Computed values

SbSI (Pnma) | PBE+D3(BJ) | formation energy per atom: -0.54 eV per atom; vs measured: SbSI (phase not stated): formation enthalpy = -25.4 kcal/mol (vapour pressure measurement)
Nb2VSn (Ama2) | AM05 | volume: 17.2 Å³/atom
Al2PAs (Cm), (010)-oriented surface, 17.9 Å thick | PBE0@PBE | theoretical energy gap: 2.38 eV
β-CaGe2 | LAK (remark: doubtful: it includes the strain energy of another functional's geometry) | formation energy per atom: -0.41 eV per atom
TiNiAl4 (Amm2) | LDA (remark: doubtful: it includes the strain energy of another functional's geometry) | formation energy per atom: -0.40 eV per atom
Be2AlGa3O8 (Pm) | PBEsol | mh* (harmonic average over directions): 2.857 m_0
WMoS2Te2 (P-6m2), As(S), sublattice concentration 1/8 | rev-vdW-DF2 (remark: doubtful) | total spin moment ms of the cell: 0.198 μB | maximum local spin moment: 0.021 μB
MgZn3S2Se2 (P3m1), V(S)^{×} (next to 3 Mg and 1 Zn), 32-atom supercell | HSE06@PBE | theoretical widest band gap in the vicinity of the Fermi level: 2.261 eV | theoretical HOMO-LUMO gap: 2.261 eV
GdCuAs2 (P4/nmm), (100)-oriented surface, 3.9 Å thick | PBE | net magnetic moment μ: 1.72 μB per atom
Ag6AsPS8 (Pm) | MACE-MPA-0 (machine-learned potential) | formation energy per atom: -0.14 eV per atom
γ-InSe (R3m), P(Se) (site 1 of 2), sublattice concentration 1/14 | PBE+D3(BJ) | a-axis lattice constant: 4.054 Å | c: 24.43 Å | average distance from the dopant site to its 3 nearest neighbors: 2.526 Å | change in cell volume per atom: -1.109 %
orthorhombic PdS2 | PET-OMat-S (machine-learned potential) (remark: doubtful: it includes the strain energy of another functional's geometry) | formation energy per atom: -0.27 eV per atom; vs measured: formation enthalpy = -81 kJ/mol (298 K, thermochemical tables)
IrBi2 (P2_1/c), (010)-oriented surface, 13.6 Å thick | r2SCAN+SOC (remark: doubtful: it includes the strain energy of another functional's geometry) | surface energy: 0.81 J/m2
HgTe (F-43m) | PBEsol | volume: 34.6 Å³/atom; vs measured: volume = 33.50 Å³/atom (diffraction)
CSi11 (C2) | GFN1-xTB (tight binding) (remark: doubtful) | me*: 0.52 m_0
HfNbC2 (P3m1), N(C), sublattice concentration 1/18 | PET-OMat-S (machine-learned potential) | substitutional energy: -1.66 eV